Compound	Symmetry	System	Functional	Remark	Result	measured
scheelite-type ReAgO4	-	-	rSCAN	-	calculated electronic band gap 2.2 eV	-
LaIrP	I41md	-	DFT (PBE)	-	mean density of states in a window of roughly ±0.2 eV centred on E_F 0.591 states/eV per atom	-
AlInN2	R3m, no. 160	neutral N vacancy (V_{N}) (next to 3 Al and 1 In), 28-atom supercell	DFT (PBE)	doubtful	net μ_spin per cell 0.397 μ_B; largest atomic spin magnetic moment 0.012 μ_B	-
Pb2SnGeSe4	P4/mmm, no. 123	-	MACE-MPA-0 (machine-learned potential)	-	G_Hill 22.56 GPa; VRH Young's modulus 58.46 GPa; max. Γ phonon freq. (computed cell) 106.1 1/cm; polycrystalline Poisson's ratio ν (Hill average) 0.295; v_L (polycrystal) 3.369 km s⁻¹; v_t (polycrystal) 1.815 km s⁻¹	-
LaAlO3	I4/mcm	(100) surface, 5.4 Å film	DFT-LDA	-	electron affinity 2.4 eV	-
Mo2WS6	Cm, no. 8	sheet, 1L nanosheet	DFT (PBE)	-	electron affinity 4.0 eV	-
MnP-type NiSi(001) surface	-	film thickness 13.8 Å	DFT (PBE)	-	E_vac − E_F 4.4 eV	NiSi (Pnma): work function 4.84 eV (approximate value)
CdCl2	R-3m, no. 166	sheet, 1L nanosheet	DFT-LDA	-	electron affinity 4.3 eV	-
InSbTe3	C2/m, no. 12	sheet, 1L nanosheet	PBE+D3(BJ)	-	average nearest-neighbor distance 2.961 angstrom; thickness excluding van der Waals radii 7.249 angstrom; lattice constant a 4.258 angstrom; b-axis lattice constant 7.236 angstrom	-
ZnMgTe2(11-20) surface	R3m, no. 160	film thickness 6.6 Å	HSEsol	-	calculated smallest direct gap 2.748 eV	-
BiSb3Te6	Cm, no. 8	sheet, 2-layer slab	HSE06 hybrid DFT	-	calculated smallest direct gap 0.687 eV	bulk BiSb3Te6 (alloy, R-3m): band gap 0.17 eV (FTIR absorption edge)
rock-salt LiI	-	-	DFT-LDA	doubtful: it includes the strain energy of another functional's geometry	ΔH_f -1.5 eV per atom	formation enthalpy -64.6 kcal/mol, or -1.4 eV/atom (NaCl type, 298 K)
HfSTe	C2/m, no. 12	sheet, 2-layer slab	PBE+D3(BJ)	-	cleavage energy E_cl 0.4 J/m^2	-
SiGe	P3m1, no. 156	neutral Ge vacancy (V_{Ge}) (site 1 of 4), Ge-rich case, periodic cell with 32 atoms	DFT-LDA	doubtful: it includes the strain energy of another functional's geometry	energy of formation 2.8 eV	-
In2ZnMg3	P-62m, no. 189	-	DFT (PBE)	without LO-TO splitting	highest phonon wavenumber at q = 0 (without LO–TO splitting) 222 1/cm	-
In2B2As3P	Fmm2, no. 42	-	DFT (PBE)	-	mean nearest-neighbour (NN) distance of phosphorus for a coordination number of 2 2.062 angstrom	-